DFT results

When SrPt2GaSn (space group P21/m) is calculated with r2SCAN, the volume is 22 Å³ per atom. We ran r2SCAN on Sr2PtAg2 (space group Cmcm) and found that its volume is 27 Å³ per atom. When NpAuNaSe<sub>3</sub> (space group Cmcm, orthorhombic) is calculated with r2SCAN+rVV10, the volume is 25 Å³ per atom. We ran r2SCAN+U on FePm<sub>3</sub>O<sub>6</sub> (space group Cmc2<sub>1</sub>, orthorhombic) and found that its volume is 15 Å³ per atom. When Mn<sub>2</sub>Cm<sub>3</sub>Sb<sub>3</sub>O<sub>14</sub> (space group R-3m, rhombohedral) is calculated with r2SCAN+U, the volume is 13 Å³ per atom. We ran r2SCAN on KAgZrF6 (space group P312) and found that its volume is 18 Å³ per atom. When C<sub>12</sub>H<sub>30</sub>Cl<sub>3</sub>CoN<sub>6</sub> (space group R-3, rhombohedral) is calculated with r2SCAN+rVV10, the volume is 8 Å³ per atom. We ran r2SCAN on InCa<sub>2</sub>Ge (space group Amm2, orthorhombic) and found that its volume is 28 Å³ per atom. When Nb<sub>5</sub>Sr<sub>10</sub>O<sub>14</sub>N<sub>5</sub> (space group C2/m, monoclinic) is calculated with r2SCAN, the volume is 15 Å³ per atom. When Mg2RuGa3 (space group Cmcm) is calculated with r2SCAN, the volume is 16 Å³ per atom. When PaNaAs<sub>2</sub> (space group R-3m, rhombohedral) is calculated with r2SCAN+rVV10, the volume is 26 Å³ per atom. When In<sub>4</sub>MgBa<sub>5</sub> (space group P4/mmm, tetragonal) is calculated with r2SCAN, the volume is 39 Å³ per atom. When Ac2BiNiO6 (space group C2/m) is calculated with r2SCAN+U, the volume is 15 Å³ per atom. When MgHgTe2 (space group C2/c) is calculated with r2SCAN+rVV10, the volume is 32 Å³ per atom. We ran r2SCAN on AgCu<sub>3</sub> (space group C2/m, monoclinic) and found that its volume is 13 Å³ per atom. When Th<sub>2</sub>SrSe<sub>5</sub> (space group P2<sub>1</sub>/c, monoclinic) is calculated with r2SCAN+rVV10, the volume is 27 Å³ per atom. In experiments on Th2SrSe5 (P21/c), the volume is 26.64 Å³/atom (113 K, diffraction).